compound, symmetry, lab value, method, result
Cu₄Pr₃Sn₄, Immm, -, r²SCAN, resistivity ρa at T = 300 K 17 μΩ-cm; ρ (I ∥ b) at 300 K 33 μΩ-cm; ρ (I ∥ c) at 300 K 38 μΩ-cm
Ag₂La, Imma, -, r²SCAN, resistivity ρa at T = 300 K 38 μΩ-cm; ρ (I ∥ b) at 300 K 53 μΩ-cm; ρ (I ∥ c) at 300 K 46 μΩ-cm
YNiSi3, Cmmm, -, r²SCAN, resistivity ρa at T = 300 K 20 μΩ-cm; ρ (I ∥ b) at 300 K 85 μΩ-cm; ρ (I ∥ c) at 300 K 25 μΩ-cm
CuLa₃Mg₃Pt₂, P6̄2m, -, PBEsol + spin-orbit coupling, resistivity ρa at T = 300 K 86 μΩ-cm; ρ (I ∥ c) at 300 K 36 μΩ-cm
GaNi₄Sc₅, P4/mmm, -, r²SCAN, resistivity ρa at T = 300 K 14 μΩ-cm; ρ (I ∥ c) at 300 K 26 μΩ-cm
YZn₅, P6/mmm, -, r²SCAN, resistivity ρa at T = 300 K 19 μΩ-cm; ρ (I ∥ c) at 300 K 12 μΩ-cm
MnNb3S6, P6322, "resistivity 150 μΩ cm (298 K, layered crystal)", GGA-PBEsol, resistivity ρa at T = 300 K 76 μΩ-cm; ρ (I ∥ c) at 300 K 130 μΩ-cm
Bi₂GaZr₆, P6̄2m, -, r²SCAN, resistivity ρa at T = 300 K 120 μΩ-cm; ρ (I ∥ c) at 300 K 28 μΩ-cm
Ca₂Cu₆P₅, I4/mmm, "resistivity 9 μΩ cm (roughly, at room temperature, by a four-probe method, on a polycrystal)", r²SCAN, resistivity ρa at T = 300 K 33 μΩ-cm; ρ (I ∥ c) at 300 K 58 μΩ-cm
AuGaZr, P6̄m2, -, PBEsol + spin-orbit coupling, resistivity ρa at T = 300 K 44 μΩ-cm; ρ (I ∥ c) at 300 K 77 μΩ-cm
Pd₂Pt₅Zr, I4/mmm, -, PBEsol + spin-orbit coupling, resistivity ρa at T = 300 K 28 μΩ-cm; ρ (I ∥ c) at 300 K 110 μΩ-cm
La₃MgNi₈, R3m, -, r²SCAN, resistivity ρa at T = 300 K 57 μΩ-cm; ρ (I ∥ c) at 300 K 120 μΩ-cm
LaPt2B, P6222, -, r²SCAN, resistivity ρa at T = 300 K 60 μΩ-cm; ρ (I ∥ c) at 300 K 36 μΩ-cm
InSnSb, P3m1, -, PBEsol + spin-orbit coupling, resistivity ρa at T = 300 K 20 μΩ-cm; ρ (I ∥ c) at 300 K 18 μΩ-cm
PtSi, I4/mcm, "PtSi (Pnma): resistivity 28 μΩ cm, resistivity 30 μΩ cm", PBEsol + spin-orbit coupling, resistivity ρa at T = 300 K 42 μΩ-cm; ρ (I ∥ c) at 300 K 13 μΩ-cm
NdNiSi₂, Cmcm, -, r²SCAN, resistivity ρa at T = 300 K 18 μΩ-cm; ρ (I ∥ b) at 300 K 34 μΩ-cm; ρ (I ∥ c) at 300 K 16 μΩ-cm
Au₅Sr, P6/mmm, -, PBEsol + spin-orbit coupling, resistivity ρa at T = 300 K 24 μΩ-cm; ρ (I ∥ c) at 300 K 9.4 μΩ-cm
Nb₅Si₃, I4/mcm, resistivity 40 μΩ cm, r²SCAN, resistivity ρa at T = 300 K 26 μΩ-cm; ρ (I ∥ c) at 300 K 24 μΩ-cm
Au₂Ba, P6/mmm, -, PBEsol + spin-orbit coupling, resistivity ρa at T = 300 K 17 μΩ-cm; ρ (I ∥ c) at 300 K 32 μΩ-cm
CGeV₃, Cmcm, -, r²SCAN, resistivity ρa at T = 300 K 86 μΩ-cm; ρ (I ∥ b) at 300 K 69 μΩ-cm; ρ (I ∥ c) at 300 K 31 μΩ-cm
Ca4In2N, I41/amd, -, r²SCAN, resistivity ρa at T = 300 K 31 μΩ-cm; ρ (I ∥ c) at 300 K 110 μΩ-cm
GePtSc, Pnma, -, PBEsol + spin-orbit coupling, resistivity ρa at T = 300 K 50 μΩ-cm; ρ (I ∥ b) at 300 K 26 μΩ-cm; ρ (I ∥ c) at 300 K 59 μΩ-cm
AuBiYb, P6₃mc, -, r²SCAN, resistivity ρa at T = 300 K 77 μΩ-cm; ρ (I ∥ c) at 300 K 110 μΩ-cm
Fe₄Zn₅, I4/mmm, -, GGA-PBEsol, resistivity ρa at T = 300 K 11 μΩ-cm; ρ (I ∥ c) at 300 K 9.7 μΩ-cm